crystal	symmetry	system	functional	remark	result	experiment
spinel zinc thiochromite	-	-	HSEsol	without LO-TO splitting	highest-frequency Γ mode without LO–TO splitting 398 cm⁻¹	-
Ru2Ge3	P-4c2	-	rVV10	-	unit-cell edge length a 5.838 Å; lattice parameter c 9.467 Å	a = 5.67, c = 9.184 Å (diffraction)
matlockite-type barium chlorofluoride	-	-	r2SCAN0	-	ΔE_f -3.7 eV atom⁻¹	-
Ru2VGe	Fm-3m	-	PBE	-	calculated bandgap energy 0.0 eV	-
olivine dicobalt silicate	-	-	AM05	-	μ_spin(Co) 2.39 μB	ordered moment = 3.35 μB (single crystal, for Co, Co2 site (4c), neutron diffraction)
K4Nb2S11	Pca21	-	HSE06	-	calculated smallest direct gap 2.33 eV	-
sillenite Bi12GeO20	-	-	SCAN	-	unit-cell edge length a 10.158 Å	a = 10.146 Å (single crystal)
dipotassium chromate (K2CrO4)	Pnma	-	PBE	the highest of several in any direction	zone-centre longitudinal optic mode frequency 956 cm⁻¹	-
thallium selenide iodide (Tl6SeI4)	P4/mnc	-	rev-vdW-DF2	-	average volume per atom 37 Å³/atom	volume = 37.04 Å³/atom (diffraction)
scheelite-type calcium molybdenum oxide	-	-	PBE+U	-	ΔE_f -2.6 eV atom⁻¹	formation enthalpy = -1546 kJ/mol, or -2.671 eV/atom (298 K, Kubaschewski's thermochemical tables)
reedmergnerite (NaSi3BO8)	-	-	BEEF-vdW	-	ΔE_f -2.6 eV atom⁻¹	-
CsCl-type zirconium cobalt	-	-	HSE06	-	magnetic moment per atom 0.5 μB per atom	-
scheelite-type PbWO4	I41/a	-	r2SCAN0	-	unit-cell edge length a 5.465 Å; lattice parameter c 11.973 Å	a = 5.456, c = 11.992 Å (1 K, diffraction)
RTP (RTP)	-	-	PBE0	-	bulk modulus B 88 GPa	-
diaoyudaoite (sodium β-alumina)	-	-	SCAN	-	unit-cell edge length a 5.584 Å; lattice parameter c 22.532 Å	a = 5.59, c = 22.6 Å (β-alumina)
LiNbO3-type lithium metatantalate	-	r²SCAN-relaxed geometry	HSE06	-	calculated smallest direct gap 5.45 eV	smallest direct gap = 4.9 eV (298 K)
platinum diarsenide (PtAs2)	Pa-3	r²SCAN-relaxed geometry	r2SCANh	-	calculated smallest direct gap 1.48 eV	-
rock-salt ZrC	Fm-3m	-	PBE	-	unit-cell edge length a 4.709 Å	a = 4.685 Å
FeV2O4	Fd-3m	-	BLYP	-	average volume per atom 11 Å³/atom	volume = 10.79 Å³/atom (diffraction)
alpha-beryllium dichloride	Ibam	-	HSE06	-	average volume per atom 29 Å³/atom	volume = 22.58 Å³/atom (diffraction)
GdAgGe	P-62m	-	revPBE	-	average volume per atom 22 Å³/atom	volume = 20.92 Å³/atom (diffraction)
gillespite (BaFeSi4O10)	-	-	B3LYP	-	calculated bandgap energy 4.6 eV	-
Nb3Se5Cl7	P21/m	-	HSE06+D3	-	average volume per atom 24 Å³/atom	volume = 24.81 Å³/atom (diffraction)
SrIn2As2	P63/mmc	-	vdW-DF3-opt2	-	bulk modulus B 47 GPa	-